Simulation summary

Experimentally, unstrained BaSnO3 (Pm-3m) has a density of 7.24 g/cm³.
Task: estimate the DFT (PBE) result for cubic barium tin oxide (ε_[001] = -1.5%, uniaxial).
Answer: theoretical density 6.944 g/cm3, average nearest-neighbor distance 2.253 angstrom, shortest Sn nearest-neighbour distance 2.061 angstrom, d$_{max}$ from Sn to its first coordination shell 2.100 angstrom and average transverse strain 0.352 %

Task: estimate the DFT (PBEsol) result for tetragonal Ca$_2$TiNbO$_6$ (P4/mmm, No. 123).
Answer: theoretical density 4.375 g/cm3, average nearest-neighbor distance 2.086 angstrom, a-axis length 3.917 angstrom, length of lattice vector c 7.840 angstrom and mean distance between the calcium site and the 12 closest atoms 2.775 angstrom

Task: estimate the DFT (PBEsol) result for Co6CuAl (P4/mmm).
Answer: theoretical density 8.509 g/cm3, average nearest-neighbor distance 2.461 angstrom, a-axis length 3.496 angstrom, length of lattice vector c 7.090 angstrom and mean distance between the cobalt site and the 12 closest atoms 2.484 angstrom

Q: What does DFT (PBEsol) give for NbSiC2 (P3m1)?
A: The theoretical density is 4.957 g/cm3, the average nearest-neighbor distance is 1.960 angstrom, the a-axis length is 3.207 angstrom, the length of lattice vector c is 10.90 angstrom and the mean distance between the niobium site and the 4 closest atoms is 2.064 angstrom.

Experimentally, unstrained Si3N4 (γ, Fd-3m) has a density of 4 g/cm³.
Task: estimate the DFT (PBEsol) result for gamma-Si3N4 (Fd-3m) (+1.6% biaxial strain in the (001) plane).
Answer: theoretical density 3.938 g/cm3, average nearest-neighbor distance 1.812 angstrom, shortest N nearest-neighbour distance 1.789 angstrom, d$_{max}$ from N to its first coordination shell 1.903 angstrom and ε$_⊥$ (normal to the (001) plane) -1.135 %

Task: estimate the PBE+D3(BJ) result for AuGa3 (P63/mmc).
Answer: theoretical density 9.385 g/cm3, average nearest-neighbor distance 2.838 angstrom, a-axis length 6.090 angstrom, length of lattice vector c 4.475 angstrom and mean distance between the gallium site and the 12 closest atoms 2.946 angstrom

Task: estimate the r2SCAN meta-GGA result for TaSi3C2Ge2 (Cmm2).
Answer: theoretical density 5.798 g/cm3, average nearest-neighbor distance 2.042 angstrom, a-axis length 6.206 angstrom, unit-cell edge length b 7.383 angstrom, length of lattice vector c 5.431 angstrom and mean distance between the tantalum site and the 4 closest atoms 2.353 angstrom

Task: estimate the r2SCAN meta-GGA result for monoclinic Mg$_4$Te$_3$S (Cm, No. 8).
Answer: theoretical density 3.477 g/cm3, average nearest-neighbor distance 2.628 angstrom, a-axis length 16.30 angstrom, unit-cell edge length b 4.438 angstrom, length of lattice vector c 7.658 angstrom and angle β between the conventional lattice vectors a and c 118.0 degrees

Q: What does r2SCAN meta-GGA give for MgHgSeTe (Pmm2)?
A: The theoretical density is 5.762 g/cm3, the average nearest-neighbor distance is 2.672 angstrom, the a-axis length is 4.481 angstrom, the unit-cell edge length b is 4.482 angstrom, the length of lattice vector c is 6.192 angstrom and the mean distance between the mercury site and the 4 closest atoms is 2.767 angstrom.

Q: What does r2SCAN meta-GGA give for NbMoN2 (P-3m1)?
A: The theoretical density is 8.659 g/cm3, the average nearest-neighbor distance is 2.194 angstrom, the a-axis length is 2.888 angstrom, the length of lattice vector c is 5.757 angstrom and the mean distance between the niobium site and the 6 closest atoms is 2.220 angstrom.

In experiments on unstrained Ta (Im-3m), the density is 16600 kg/m³ (at STP).
Q: What does DFT (PBEsol) give for cubic tantalum metal (Im-3m, No. 229) (under biaxial strain of +1.5% in the (001) plane)?
A: The theoretical density is 16.78 g/cm3, the average nearest-neighbor distance is 2.855 angstrom, the shortest Ta nearest-neighbour distance is 2.855 angstrom, the d$_{max}$ from Ta to its first coordination shell is 2.855 angstrom and the ε$_⊥$ (normal to the (001) plane) is -1.788 %.

Q: What does DFT (PBE) give for SnCSi2O8 (Cmmm)?
A: The theoretical density is 4.678 g/cm3, the average nearest-neighbor distance is 1.689 angstrom, the a-axis length is 6.172 angstrom, the unit-cell edge length b is 6.698 angstrom, the length of lattice vector c is 5.407 angstrom and the mean distance between the carbon site and the 6 closest atoms is 1.763 angstrom.

Task: estimate the DFT (PBEsol) result for monoclinic LaVMo$_2$ (P2/m, No. 10).
Answer: theoretical density 8.319 g/cm3, average nearest-neighbor distance 2.598 angstrom, a-axis length 2.990 angstrom, unit-cell edge length b 3.832 angstrom, length of lattice vector c 6.736 angstrom and angle β between the conventional lattice vectors a and c 99.17 degrees

Task: estimate the DFT (PBE) result for orthorhombic Ti$_2$NbMoSi$_4$ (Pmm2, No. 25).
Answer: theoretical density 5.461 g/cm3 and average nearest-neighbor distance 2.613 angstrom

Task: estimate the DFT (PBE) result for rhombohedral Bi$_2$FeScO$_6$ (R3, No. 146).
Answer: theoretical density 7.520 g/cm3, average nearest-neighbor distance 2.071 angstrom, a-axis length 5.712 angstrom, length of lattice vector c 14.41 angstrom and mean distance between the scandium site and the 6 closest atoms 2.140 angstrom

Experiment gives Rb2S (Fm-3m) a density of 2.913 g/cm³.
Q: What does DFT (PBEsol) give for Ni2In-type Rb2S (P63/mmc)?
A: The theoretical density is 3.543 g/cm3, the average nearest-neighbor distance is 3.324 angstrom, the a-axis length is 5.471 angstrom, the length of lattice vector c is 7.340 angstrom and the minimum distance from Rb to any other atom is 3.159 angstrom.

Q: What does PBE+D3(BJ) give for hexagonal AlBAs$_2$ (P-6m2, No. 187)?
A: The theoretical density is 3.661 g/cm3, the average nearest-neighbor distance is 2.193 angstrom, the a-axis length is 3.798 angstrom, the length of lattice vector c is 6.814 angstrom and the mean distance between the arsenic site and the 3 closest atoms is 2.193 angstrom.

Task: estimate the DFT (PBE) result for Na5Sr2As3 (I4/mmm).
Answer: theoretical density 2.948 g/cm3, average nearest-neighbor distance 3.149 angstrom, a-axis length 5.172 angstrom, length of lattice vector c 21.69 angstrom and Na-site bond distance averaged over the first neighbor shell 3.376 angstrom

Task: estimate the DFT (PBEsol) result for orthorhombic Ru$_2$NiSi$_6$ (Immm, No. 71).
Answer: theoretical density 5.673 g/cm3, average nearest-neighbor distance 2.328 angstrom, a-axis length 3.808 angstrom, unit-cell edge length b 5.992 angstrom, length of lattice vector c 11.02 angstrom and mean distance between the ruthenium site and the 8 closest atoms 2.456 angstrom

Q: What does DFT (PBEsol) give for orthorhombic Ta$_2$C$_3$ (Pnma, No. 62)?
A: The theoretical density is 12.37 g/cm3, the average nearest-neighbor distance is 1.836 angstrom, the a-axis length is 9.301 angstrom, the unit-cell edge length b is 3.085 angstrom, the length of lattice vector c is 7.447 angstrom and the C-site bond distance averaged over the first neighbor shell is 2.115 angstrom.

Q: What does DFT (PBEsol) give for LiAg2O6 (P321)?
A: The theoretical density is 5.689 g/cm3, the average nearest-neighbor distance is 1.927 angstrom, the a-axis length is 5.259 angstrom, the length of lattice vector c is 3.883 angstrom and the O-site bond distance averaged over the first neighbor shell is 1.957 angstrom.

Task: estimate the DFT (PBE) result for monoclinic Ge$_2$Pb$_5$C (Pm, No. 6).
Answer: theoretical density 8.549 g/cm3, average nearest-neighbor distance 2.543 angstrom, a-axis length 8.056 angstrom, unit-cell edge length b 3.572 angstrom, length of lattice vector c 8.961 angstrom and angle β between the conventional lattice vectors a and c 116.0 degrees

Q: What does DFT (PBEsol) give for MgLuIn3Tl3 (P-4m2)?
A: The theoretical density is 9.740 g/cm3, the average nearest-neighbor distance is 3.210 angstrom, the a-axis length is 4.540 angstrom, the length of lattice vector c is 9.567 angstrom and the mean distance between the thallium site and the 12 closest atoms is 3.274 angstrom.

Task: estimate the DFT-LDA result for Cd2Be2S3Se (Pmm2).
Answer: theoretical density 4.517 g/cm3, average nearest-neighbor distance 2.275 angstrom, a-axis length 3.691 angstrom, unit-cell edge length b 3.729 angstrom, length of lattice vector c 11.16 angstrom and mean distance between the beryllium site and the 4 closest atoms 2.169 angstrom

In the lab, unstrained Te (hexagonal-rhombohedral, P3121) shows a density of 6.24 g/cm³ (293 K).
Q: What does DFT (PBE) give for cubic tellurium (Pm-3m, No. 221) (under biaxial strain of -1.2% in the (001) plane)?
A: The theoretical density is 6.589 g/cm3, the average nearest-neighbor distance is 3.161 angstrom, the shortest Te nearest-neighbour distance is 3.161 angstrom, the d$_{max}$ from Te to its first coordination shell is 3.219 angstrom and the ε$_⊥$ (normal to the (001) plane) is 0.628 %.

When Cs2PtI6 (Fm-3m) is measured, a = 11.37 Å (powder).
Q: What does DFT (PBEsol) give for vacancy-ordered double perovskite cesium hexaiodoplatinate?
A: The theoretical density is 5.661 g/cm3, the average nearest-neighbor distance is 2.968 angstrom, the a-axis length is 11.28 angstrom and the I-site bond distance averaged over the first neighbor shell is 2.676 angstrom.

Q: What does DFT (PBEsol) give for trigonal Ga$_2$PAs (P3m1, No. 156)?
A: The theoretical density is 4.774 g/cm3, the average nearest-neighbor distance is 2.382 angstrom, the a-axis length is 3.909 angstrom, the length of lattice vector c is 6.448 angstrom and the mean distance between the gallium site and the 4 closest atoms is 2.402 angstrom.

Task: estimate the DFT (PBEsol) result for monoclinic Mn$_2$PdCdSb$_2$ (Pm, No. 6) (remark: doubtful: the cells may differ in a second way, such as a distortion that only some of them made, so their differences needn't come from the stated change).
Answer: theoretical density 8.122 g/cm3, average nearest-neighbor distance 2.667 angstrom, a-axis length 6.775 angstrom, unit-cell edge length b 4.352 angstrom, length of lattice vector c 7.943 angstrom and angle β between the conventional lattice vectors a and c 92.31 degrees

As measured, YN (Fm-3m) has a density of 5.89 g/cm³ (X-ray density) and a = 4.88 Å (X-ray diffraction).
Q: What does DFT (PBE) give for rock-salt YN (Fm-3m)?
A: The theoretical density is 5.795 g/cm3, the average nearest-neighbor distance is 2.452 angstrom, the a-axis length is 4.904 angstrom and the mean distance between the nitrogen site and the 6 closest atoms is 2.452 angstrom.

Task: estimate the rev-vdW-DF2 result for AlGa3P2Sb2 (Cm).
Answer: theoretical density 4.754 g/cm3, average nearest-neighbor distance 2.448 angstrom, a-axis length 13.96 angstrom, unit-cell edge length b 3.866 angstrom, length of lattice vector c 9.561 angstrom and angle β between the conventional lattice vectors a and c 132.8 degrees

Task: estimate the r2SCAN meta-GGA result for monoclinic Hg$_6$Se$_3$TeS$_2$ (P2, No. 3).
Answer: theoretical density 8.221 g/cm3, average nearest-neighbor distance 2.487 angstrom, a-axis length 7.567 angstrom, unit-cell edge length b 4.390 angstrom, length of lattice vector c 10.01 angstrom and angle β between the conventional lattice vectors a and c 97.43 degrees

In experiments on CO2 (cubic, Pa-3) at ambient pressure, the density is 1.56 g/cm³ (194 K).
Q: What does r2SCAN meta-GGA give for α-quartz-type carbon dioxide (under 9 GPa pressure)?
A: The theoretical density is 3.563 g/cm3, the average nearest-neighbor distance is 1.380 angstrom and the minimum distance from C to any other atom is 1.380 angstrom.